Simulation summary

Ga1 Pt1 Ti1 (P63/mmc) was studied in MACE-MPA-0 (machine-learned potential), where its volume equals 15.3 Å³ per atom.

Hf1 Pt1 Se8 Sn2 (P3m1) was studied in r2SCAN+rVV10, where its volume equals 24.9 Å³ per atom.

ZrTiO4 (P2/c) (-1% biaxial strain in the (010) plane) was studied in GGA-PBEsol, where its volume equals 10.4 Å³ per atom.

Cd8 Mg1 (I4/mmm) was studied in DFT-LDA, where its volume equals 19.8 Å³ per atom.

Li2 Na1 Rh3 S6 (R-3) (+0.8% axial strain in the [0001] direction) was studied in SevenNet-l3i5 (machine-learned potential), where its volume equals 16.9 Å³ per atom.

Within r²SCAN, Mg2 Pb3 S3 Se2 (Imm2) (2 GPa) is found to have a volume of 23.6 Å³ per atom.

Experiment gives CO2 (Pa-3) at ambient pressure a volume of 14.82 Å³/atom (150 K, diffraction). Within rVV10, CO2 (Pa-3) (at 8 GPa) is found to have a volume of 10.6 Å³ per atom.

ordered In0.5Ga0.25Al0.25N (Imm2) (under biaxial strain of +2% in the (001) plane) was studied in GGA-PBEsol, where its volume equals 13.4 Å³ per atom.

Experimentally, Mg4Ta2O9 (P-3c1) has a volume of 10.82 Å³/atom (diffraction). corundum-type Mg4Ta2O9 (P-3c1) was studied in r²SCAN, where its volume equals 10.7 Å³ per atom.

Within GGA-PBEsol, Zr2VNi4Si4 (Imm2) is found to have a volume of 13.3 Å³ per atom.

When Nb3Pt (Pm-3n) is measured, the volume is 16.96 Å³/atom (diffraction). Within DFT-LDA, Cr3Si-type Nb3Pt is found to have a volume of 16.6 Å³ per atom.

Within r²SCAN, Be1 Sb2 Si1 (Amm2) is found to have a volume of 24.7 Å³ per atom.

Within MACE-MPA-0 (machine-learned potential), Ge2 Hf2 Ta1 V1 (Immm) is found to have a volume of 17.4 Å³ per atom.

ordered GeSe0.5Te0.5 (Cm) was studied in rev-vdW-DF2, where its volume equals 25.9 Å³ per atom.

KLiZn3O4 (Cm) (+1.5% biaxial strain in the (001) plane) was studied in GGA-PBEsol, where its volume equals 12.4 Å³ per atom.

Within optB88-vdW, Pb4 S2 Se3 Zn1 (R-3m) is found to have a volume of 27.4 Å³ per atom.